Simulation summary

Measurements on unstrained InBO3 (R-3c) find a volume of 10.36 Å³/atom (296 K, diffraction).
Q: What does PET-OMAD-S (machine-learned potential) give for calcite-type InBO3 in R-3c (-4.5% biaxial strain in the (10-10) plane)?
A: The cell volume per atom is 10 A^3/atom.

Q: What does PBE give for CoNiSi2 in Pmc21 (biaxial ε_∥ = -1.5%, (010) plane)?
A: The cell volume per atom is 12 A^3/atom.

Task: estimate the r2SCAN result for NaLiSb2Se4 in Pmm2 (under uniaxial strain of +2% in the [001] direction).
Answer: E_strained − E_unstrained 0.966 meV atom⁻¹ and σ_uniaxial (tensile > 0) 0.601 GPa

Experiment gives unstrained NiS (P63/mmc) a volume of 13.71 Å³/atom (300 K, diffraction).
Task: estimate the r2SCAN result for alpha-NiS in P63/mmc (-2.4% biaxial strain in the (0001) plane).
Answer: cell volume per atom 13 A^3/atom

Task: estimate the PBEsol result for a sheet of Al6Se5S (in-plane ε_xx = ε_yy = +2%).
Answer: ionization potential 5.9 eV

Task: estimate the PBEsol result for BaCaMg4P4 in P2/m.
Answer: cell volume per atom 23 A^3/atom

Q: What does TPSS give for GePb2C2 in R3m (remark: doubtful: it includes the strain energy of another functional's geometry)?
A: The E_form is 1.0 eV/atom.

Q: What does SevenNet-l3i5 (machine-learned potential) give for Li2TaNbSe6 in P4/m (remark: without LO-TO splitting)?
A: The top zone-centre optical mode is 223 cm-1.

Q: What does PBE give for La2ScAlO6 in I4/m (biaxial ε_∥ = +1%, (001) plane)?
A: The conduction-band effective mass is 0.71 m₀.

Task: estimate the MACE-MPA-0+D3(BJ) (machine-learned potential) result for barium germanate (BaGeO3) in R32 (remark: without LO-TO splitting).
Answer: top zone-centre optical mode 736 cm-1

Task: estimate the rev-vdW-DF2 result for Sn3CdO4 in C2/m (lattice fixed to that of Sn3GeO4).
Answer: mean nearest-neighbor separation 2.180 Å and average of the 2 shortest interatomic distances from the Cd site 2.294 Å

Task: estimate the PBE+SOC result for TiSn3O8 in I-42m.
Answer: cell volume per atom 11 A^3/atom

Task: estimate the MACE-MPA-0 (machine-learned potential) result for BaSrZr2O6 in Amm2 (+3% biaxial strain in the (100) plane).
Answer: cell volume per atom 16 A^3/atom

Q: What does rSCAN give for Ge2SbGaTe5 in P3m1 (at 1 GPa)?
A: The electronic DOS in a window of about ±0.2 eV centered on the Fermi energy is 0.240 states/eV per atom.

Task: estimate the PBEsol result for PtPd2Cd in C2/m (biaxial ε_∥ = +0.75%, (100) plane).
Answer: a-axis length 9.129 Å, cell parameter along the b axis 2.855 Å, cell parameter along the c axis 4.915 Å, density 13.72 g/cc, mean nearest-neighbor separation 2.762 Å and minimum first-shell distance around Pt 2.754 Å

Task: estimate the PBEsol result for half-Heusler CoMnSb.
Answer: cell volume per atom 16 A^3/atom

Task: estimate the PET-OMat-S (machine-learned potential) result for PtCuAl2 in P4/mmm.
Answer: E_form -0.6 eV/atom

Q: What does HSE06@PBE give for GeSi3O8 in P3m1?
A: The theoretical minimum direct energy gap is 6.710 eV.

Task: estimate the PBEsol result for a sheet of WMoS4.
Answer: ionization potential 5.8 eV

Task: estimate the PET-MAD-S 1.6 (machine-learned potential) result for KRbSn2O3 in R-3m (biaxial ε_∥ = -0.8%, (0001) plane).
Answer: cell volume per atom 22 A^3/atom

Task: estimate the PBE result for TaSi3Ge4 in P-43m.
Answer: cell volume per atom 23 A^3/atom

Task: estimate the MACE-MPA-0+D3(BJ) (machine-learned potential) result for HgSiO3 in C2/m (remark: without LO-TO splitting).
Answer: top zone-centre optical mode 918 cm-1

Task: estimate the r2SCAN result for TaNbN2 in Pm ([100] axis strained by +2%, remaining dimensions unchanged).
Answer: electronic DOS in a window of about ±0.4 eV centered on the Fermi energy 0.122 states/eV per atom, E_strained − E_unstrained 7.177 meV atom⁻¹ and σ_uniaxial (tensile > 0) 10.24 GPa

Q: What does r2SCAN+D3(BJ) give for NbMoS3Se in P3m1 (under 0.5 GPa pressure)?
A: The volume change is -1.102 %.